[Boltzmann equation in r2SCAN] Fe2Ga3N5 [I-4m2, #119], temperature: 300: mean width of the phonons, as a share of their frequency, at 300 K by the Boltzmann equation in r2SCAN = 0.25 %, share of the lattice thermal conductivity that is tunnelling between modes at 300 K by the Boltzmann equation in r2SCAN = 0.17 %
[r2SCAN meta-GGA] Al2IrRe4 [I4/mmm, #139]: density = 16.64 g/cm³, energy above competing phases = 67 meV/atom, cohesive energy = 6.71 eV/atom, states at Fermi level = 0.45 per eV per atom
[r2SCAN meta-GGA] Ta6O [Fddd], (130) surface: surface energy = 2.55 J/m2
[r2SCAN meta-GGA] Bi2Hg2Sr [I4_1/amd, #141]: volume = 37.1 Å³/atom
[revTPSS] MnFeCoGe [P42/mmc]: largest atomic moment = 2.62 μB, magnetisation = 1.05 T, size of the spin polarisation at Fermi level = 93 %, lead of parallel spins over the best other order = 91 meV per magnetic atom; vs lab value: MnFeCoGe (F-43m): saturation moment per atom 1.05 μB (polycrystal, 3 K, vibrating sample magnetometry)
[strained cells' stresses (r2SCAN+rVV10)] CdGa4Sb4Se [R3m, #160]: longitudinal modulus, as AMSET was given it = 95 GPa
[Meep, on r2SCAN+rVV10 with the gap of HSE06] In4MgN4O [Cmc2_1, #36]: wire-grid extinction ratio at 193 nm = 52.4 dB, wire-grid transmittance at 193 nm = 28 %
[r2SCAN meta-GGA] NaPt2Y [Fm-3m, #225]: energy of formation = -0.78 eV/atom
[HSE06 hybrid DFT] silicon dioxide (SiO2) [R-3c, #167]: computed band gap = 7.68 eV; vs lab value: SiO2 (phase not stated): band gap 9.0 eV (indirect)
[r2SCAN+U+rVV10] VOF2 [Cmcm]: bulk modulus = 50 GPa
[r2SCAN meta-GGA] AgCd2O12Sr2V3 [I4_1/acd, #142]: energy of formation = -2.42 eV/atom
[HSE06 hybrid DFT] AlBa3FO4 [I4/mcm, #140]: computed band gap = 5.47 eV
[HSE06 hybrid DFT] MgMnSe2 [P-4m2, #115], temperature: 300: share of the heat-carrying phonons' scattering that is by four-phonon collisions at 300 K by the Boltzmann equation in HSE06 = 17.7 %, free path beyond which half of the heat is carried at 300 K by the Boltzmann equation in HSE06 = 172.5 nm
[PBEsol, with HSE06's band energies] InAl4Sb5 [I-4], carriers: electrons (remark: not converged): electron mobility in the basal plane, where the crystal is tetragonal, trigonal or hexagonal = 330 cm²/(V s)
[r2SCAN+U] B2O6ThV [R-3, #148]: largest atomic moment = 2.30 μB, magnetisation = 0.00 T, lead of parallel spins over the best other order = -1 meV per magnetic atom
[r2SCAN meta-GGA] Be2SSe [P-42c, #112]: lattice thermal conductivity in its best direction at 300 K by the Boltzmann equation in r2SCAN = 53.28 W/(m K)
[HSE06 hybrid DFT] KNdTi2O6 [Fm-3m] (remark: 4f levels left out): computed band gap = 3.20 eV
[r2SCAN meta-GGA] tricobalt phosphide (Co3P) [P4/nmm, #129] (remark: the magnetic order is undecided): net moment = 0.49 μB/atom
[r2SCAN meta-GGA] AlPS3Zn3 [Amm2, #38], temperature: 300: lattice thermal conductivity in its best direction at 300 K by the Boltzmann equation in r2SCAN = 18.42 W/(m K), mean lattice thermal conductivity with one isotope of each element at 300 K by the Boltzmann equation in r2SCAN = 17.30 W/(m K), share of the heat-carrying phonons' scattering that is by four-phonon collisions at 300 K by the Boltzmann equation in r2SCAN = 9.9 %, free path beyond which half of the heat is carried at 300 K by the Boltzmann equation in r2SCAN = 298.8 nm, lattice thermal conductivity along a at 300 K by the Boltzmann equation in r2SCAN = 18.42 W/(m K), lattice thermal conductivity along b at 300 K by the Boltzmann equation in r2SCAN = 16.13 W/(m K)
[r2SCAN meta-GGA] LiNi6O7 [R-3, #148]: density = 6.34 g/cm³, energy above competing phases = 19 meV/atom, cohesive energy = 4.79 eV/atom, states at Fermi level = 0.61 per eV per atom
[r2SCAN+rVV10] MgBi2 [R-3m]: energy of formation = -0.10 eV/atom
[r2SCAN+rVV10] Lu2SbSe [R-3m, #166]: energy of formation = -1.52 eV/atom
[r2SCAN meta-GGA] B4Li5 [P-3m1, #164]: volume = 12.7 Å³/atom
[r2SCAN meta-GGA] (20-1) Au3Ba3Mg surface [C2/m, #12]: surface energy = 0.36 J/m2